Computed values

* Zr4Pd4In2BiSb (I-4): PBEsol calculated smallest direct gap 0.460 eV
* Ag3KRb2Sb2 (R-3m), +2% biaxial strain in the (10-10) plane, other dimensions held: HLE16 calculated smallest direct gap 2.427 eV
* Ge4SSe3 (Pm): mBJ calculated smallest direct gap 1.287 eV
* B4PBiSb2 (Pmm2): HSE12s calculated smallest direct gap 0.517 eV
* CuLiSr2P2 (Pmm2): SCAN+rVV10 (remark: doubtful: the gap is so narrow that the bands may be crossed or inverted) calculated smallest direct gap 0.110 eV
* K2TeO4 (I4/mmm), on the lattice of Rb2TeO4: HSE06 calculated smallest direct gap 3.288 eV
* CaSb2O4 (I4/mmm): WC calculated smallest direct gap 1.415 eV
* AgAuS4 (P2/c): B1WC calculated smallest direct gap 1.856 eV
* GaY2Sc2N5 (R-3m), on the lattice of Sc2In2GaN5: HSE06 calculated smallest direct gap 1.988 eV, shear modulus (Hill average) 141.7 GPa, Young's modulus (Hill average) 359.2 GPa, elastic constant C11 442.5 GPa, elastic constant C12 176.2 GPa, elastic constant C13 152.1 GPa
* alpha-Al4SiC4: HSEsol calculated smallest direct gap 2.640 eV [observed: smallest direct gap = 3.2 eV (hexagonal wurtzite-type Al4SiC4, phase modulated spectroscopic ellipsometry)]
* Cs2RbIrO6 (Fm-3m): r2SCAN calculated smallest direct gap 0.682 eV
* Cd2STe (R3m): r2SCAN calculated smallest direct gap 0.486 eV
* BiSbSe2Te (P3m1): GW (G₀W₀@r²SCAN) calculated smallest direct gap 0.873 eV [observed: BiSbSe2Te (tetradymite solid solution, R-3m): band gap = 0.3 eV (77 K, scanning tunneling spectroscopy)]
* Ga4B3N7 (R3m): HSEsol calculated smallest direct gap 4.023 eV, hole mass (harmonic mean over directions) 0.545 m_e
* B2PAs (R3m), -2.4% biaxial strain in the (10-10) plane: GW (G₀W₀@PBEsol) calculated smallest direct gap 3.480 eV
* AuYO2 (P6_3/mmc), +3% uniaxial strain along [11-20], other dimensions held: SCAN calculated smallest direct gap 2.896 eV
* TiSe3 (Cmcm), +1.2% biaxial strain in the (010) plane: HSE06+D3(BJ) calculated smallest direct gap 0.677 eV
* C5H4F2OS2 (C2/c), +1% biaxial strain in the (100) plane: HSE06+D3 calculated smallest direct gap 4.546 eV
* Rb3TeO3F3 (R3), on the lattice of Cs3TeO3F3: r2SCAN calculated smallest direct gap 3.110 eV
* Mg3Zn3S2Se4 (P3m1), at 1 GPa: RS-DDH calculated smallest direct gap 3.129 eV
* YbCl2 (Pnnm): MS-PBEl (remark: 4f levels left out) calculated smallest direct gap 6.261 eV
* Ga2TeSe (P-3m1), at 8 GPa: HSE12s calculated smallest direct gap 1.406 eV [observed: GaTe0.5Se0.5 (alloy, monoclinic, C2/m): band gap = 1.8 eV (nanostructure, photoluminescence)]
* Sn3CdPb2S6 (C2/m), -3% uniaxial strain along [100]: HSE06 calculated smallest direct gap 0.629 eV
* C9H5N (P-1): DSH (remark: doubtful: the k-mesh, or the interpolation on it, may be too coarse) calculated smallest direct gap 5.046 eV